Computed values

Task: estimate the HSE06 result for HfPtS2Se2 in C2/m.
Answer: computed smallest direct gap 1.343 eV and directionally averaged hole effective mass (harmonic mean) 0.368 m0

Task: estimate the HSE06 result for AlInSe3 in R32, rhombohedral (remark: doubtful: it includes the strain energy of another functional's geometry).
Answer: ΔEf -0.73 eV atom⁻¹

Task: estimate the PBEsol result for Zr2Ge2TeSe in P4mm.
Answer: average volume per atom 20.0 Å³ per atom

Q: What does BEEF-vdW give for Co2GaHf in Fm-3m, cubic (under uniaxial strain of -3% in the [111] direction)?
A: The total magnetic moment per atom is 0.25 μ_B/atom.
When unstrained Co2GaHf (Fm-3m) is measured, the saturation moment per atom is 0.15 μB.

Task: estimate the SOGGA result for LaLuS2 in R-3m, rhombohedral.
Answer: density of electronic states g(E) within roughly 0.2 eV on either side of the Fermi level 0.446 states/eV per atom, avg. Fermi velocity vF 6.212 10⁵ m/s, Drude plasma energy ħω_p averaged over directions 5.120 eV, unscreened plasma energy in the basal plane 5.199 eV, c-axis Drude plasma frequency 4.958 eV and directionally averaged resistivity–mean free path product 14.49 10⁻¹⁶ Ω m²

Q: What does rigid-ion Morse (force field) give for ilmenite nickel titanium oxide (-1.5% strain along [0001], no Poisson relaxation) (remark: not the ground state; without LO-TO splitting)?
A: The top zone-centre optical mode is 818 cm-1.
As measured, unstrained NiTiO3 (R-3) has a highest zone-centre phonon of 705 cm⁻¹ (powder, Raman spectroscopy).

Q: What does LDA give for rhombohedral Sb2Te3 in R-3m (+2.4% shear strain between [11-20] and [0001])?
A: The wavenumber of the lowest-lying optical phonon at the Brillouin zone centre (negative if imaginary) is 50.58 cm-1.

Q: What does r²SCAN give for Nb in Cccm?
A: The cell length a is 2.905 Å, the lattice parameter b is 5.239 Å, the lattice parameter c is 14.57 Å, the crystal density is 8.349 g/cm³ and the average distance from each atom to its closest neighbor is 2.832 Å.
As measured, Nb (cubic, Im-3m) has a density of 8.57 g/cm³ (298 K).